Computed values

Within HSE, LiSb(BO3)2 (R-3, no. 148) is found to have a cell volume per atom of 10 Å³ per atom.
As measured, Bi2O3 (Pccn) has a volume of 17.62 Å³/atom (293 K, diffraction). Within GGA-PBEsol, ε-Bi2O3 is found to have a cell volume per atom of 18 Å³ per atom.
Within r²SCAN, Li2NbNi9Zn4Sb2 (I4/mmm, no. 139) is found to have a cell volume per atom of 13 Å³ per atom.
Ba6IrGa2 (P-62m, no. 189) was studied in r²SCAN, where its cell volume per atom equals 38 Å³ per atom.
Co2NiGe3 (Cmmm, no. 65) was studied in r²SCAN, where its cell volume per atom equals 14 Å³ per atom.
TiVC2 (I41/amd) was studied in r²SCAN, where its cell volume per atom equals 9 Å³ per atom.
Measurements on KMgBO3 (P213) find a volume of 13.30 Å³/atom (295 K, diffraction). KMgBO3 (P213, no. 198) was studied in r²SCAN, where its cell volume per atom equals 13 Å³ per atom.
Within r²SCAN, Zr2Rh2N (P-3m1, no. 164) is found to have a cell volume per atom of 15 Å³ per atom.
BaWO4 (P21/c) was studied in r²SCAN, where its cell volume per atom equals 15 Å³ per atom.
MgAl2SbAsSe4 (P3m1) was studied in r²SCAN, where its cell volume per atom equals 27 Å³ per atom.
Pa2N3F (P42/mcm) was studied in SCAN, where its cell volume per atom equals 13 Å³ per atom.
Y2CClF (R3m, no. 160) was studied in r2SCAN+rVV10, where its cell volume per atom equals 18 Å³ per atom.
Bi5Se8 (F-43m) was studied in r2SCAN+rVV10, where its cell volume per atom equals 33 Å³ per atom.
MgNi3B2 (P6222, no. 180) was studied in r²SCAN, where its cell volume per atom equals 10 Å³ per atom.
Within r²SCAN, Li20Al4H7F25 (Cm, no. 8) is found to have a cell volume per atom of 9 Å³ per atom.
ScZr3O (Pm-3m, no. 221) was studied in r²SCAN, where its cell volume per atom equals 19 Å³ per atom.
Within r²SCAN, YSc3O6 (Ia-3, no. 206) is found to have a cell volume per atom of 13 Å³ per atom.
Within r2SCAN+D4, 3R-NbS2 (R3m, no. 160) is found to have a cell volume per atom of 20 Å³ per atom.
Within r²SCAN, TiFeSb (P4/nmm, no. 129) is found to have a cell volume per atom of 18 Å³ per atom.
CaCo7F16 (I422, no. 97) was studied in HSE, where its cell volume per atom equals 11 Å³ per atom.
PbBe4Hf4Te4 (C2/m, no. 12) was studied in r2SCAN+rVV10, where its cell volume per atom equals 21 Å³ per atom.
Within r2SCAN+rVV10, Sr6Ru3O14 (P3, no. 143) is found to have a cell volume per atom of 15 Å³ per atom.
Within r²SCAN, Li3CaLuSiN4 (C2/m) is found to have a cell volume per atom of 11 Å³ per atom.
BSe (P-3m1, no. 164) was studied in HSE06+D3, where its cell volume per atom equals 16 Å³ per atom.